MgHf2N (space group Cmcm) by GGA-PBEsol => elastic Debye temperature θD 339.9 K
SnZn2Pt2 (space group P-3m1) by GGA-PBEsol => ρλ product along [001] 13.31 10⁻¹⁶ Ω m²
AuRhO2 (space group R-3m) by r²SCAN => B0 189 GPa
Pd2Nb (space group Immm) by r²SCAN+rVV10 => volume 15.4 Å³ per atom
Al3CuLa (space group Fmm2) by r²SCAN => electronic density of states near the Fermi level (within about 0.4 eV) 0.283 states/eV per atom, highest Gamma-point phonon wavenumber of the calculated cell 331.6 1/cm
TaCoO3 (space group R-3) by PET-OMat-S (machine-learned potential) => volume 11.6 Å³ per atom
γ-GaSe, uniaxial strain ∥ [11-20]: -0.8% by rVV10 => volume 25.5 Å³ per atom; vs expt.: unstrained GaSe (P63/mmc): volume = 24.24 Å³/atom (diffraction)
ZnCuGe (space group F-43m) by HSE => elastic constant C44 39.01 GPa, polycrystalline Poisson's ratio ν (Hill average) 0.352, polycrystalline longitudinal elastic wave velocity vl 4.243 km s⁻¹, transverse acoustic velocity vT in polycrystalline form 2.026 km s⁻¹, elastic Debye temperature θD 269.4 K
Ba4AsSe2F (space group P2/m) by GGA-PBEsol => volume 33.1 Å³ per atom
IrB (space group P63/mmc) by HSE => minimum optical phonon frequency ω_min at the Γ point (imaginary modes negative) 160.8 1/cm
Ca2Zn3S4Se (space group I-4m2) by r²SCAN (remark: doubtful) => harmonic average of the effective mass of holes over crystal directions 1.570 m₀
NiAgIn4 (space group P4/mmm), at 1.5 GPa by r²SCAN-L => volume 21.7 Å³ per atom
Bi2PbS4 (space group R-3m) by rVV10 (remark: without LO-TO splitting) => top zone-centre optical mode 243 1/cm
Al6GaSb7 (space group I-4m2) by GGA-PBEsol (remark: doubtful) => ε(0) 14.0
LaNi2As2 (space group I4/mmm), +1.5% biaxial strain in the (001) plane by HSEsol => minimum optical phonon frequency ω_min at the Γ point (imaginary modes negative) 20.57 1/cm
L21 SnRu2Zr, -1% isotropic strain within the (001) plane by MACE-MPA-0 (machine-learned potential) => volume 16.6 Å³ per atom
tetragonal perovskite RuSrO3 (space group I4/mcm), ε_biax = +1% in the (110) plane, all other strains zero by HSE => electronic density of states near the Fermi level (within about 0.2 eV) 0.134 states/eV per atom, DOS spin polarization near EF -99.98 %, largest atomic spin magnetic moment 1.268 Bohr magnetons, strain energy Es 0.673 meV per atom, mean biaxial stress (tension positive) 4.129 GPa; vs expt.: unstrained RuSrO3 (perovskite, Pnma): ordered moment = 1.4 μB (for Ru, neutron diffraction)
In2Ga2P3Sb (space group Amm2) by HSE => formation energy from the elements -0.30 eV/atom
ZnSnS2 (space group R3m) by r²SCAN0 => computed direct gap Eg,dir 2.551 eV
Mg2NiRh (space group P4/mmm) by r²SCAN => volume 14.2 Å³ per atom
Al2PtRu3Ti2 (space group P4/mmm) by HSE => formation energy from the elements -1.10 eV/atom
YSeO3F (space group P21/m), uniaxial strain ∥ [100]: +0.75% by r²SCAN+D3(BJ)-ATM => strain energy Es 0.433 meV per atom, σ (uniaxial, tension positive) 1.124 GPa
PdLaGeO (space group P4/nmm) by AM05 => computed band gap 0.00 eV
Hf2TiSe6 (space group R-3) by HSE06+D3(BJ) => volume 22.6 Å³ per atom
CsNO3 (space group Pmmn), ε_biax = +2% in the (100) plane, all other strains zero by r²SCAN (remark: without LO-TO splitting) => top zone-centre optical mode 1407 1/cm
Ti4S5Te3 (space group P3m1), +1.2% uniaxial strain along [11-20] by HSE06+D3(BJ) => volume 20.8 Å³ per atom
NiPdAu2Sb8 (space group I4/mmm) by HSEsol => electronic density of states near the Fermi level (within about 0.4 eV) 0.360 states/eV per atom
MgPbF6 (space group Fm-3m) by GGA-PBEsol (remark: doubtful) => harmonic average of the effective mass of holes over crystal directions 2.901 m₀
GaFe2Zr (space group Fm-3m), constrained to the TiFe2Ga lattice by r²SCAN+SOC (remark: doubtful: a control may not isolate what it is meant to, or may not be quite as described) => electronic density of states near the Fermi level (within about 0.2 eV) 0.933 states/eV per atom, largest atomic spin magnetic moment 0.536 Bohr magnetons, max. abs. orbital moment on a single atom 0.021 Bohr magnetons
NbTiZr2Ge2 (space group P-4m2) by GGA-PBEsol => volume 17.9 Å³ per atom
Y3N2 (space group R-3m) by r²SCAN => electronic density of states near the Fermi level (within about 0.2 eV) 0.582 states/eV per atom, unscreened plasma energy averaged over polarisation directions 2.799 eV, free-carrier plasma energy in the ab plane 3.274 eV, Drude plasma energy ħω_p along the c axis 1.439 eV, ρ0λ averaged over transport directions 22.46 10⁻¹⁶ Ω m², ρλ perpendicular to the c-axis 16.30 10⁻¹⁶ Ω m²
Nb2Zr2CB3 (space group Cmmm) by GGA-PBEsol (remark: without LO-TO splitting) => top zone-centre optical mode 667 1/cm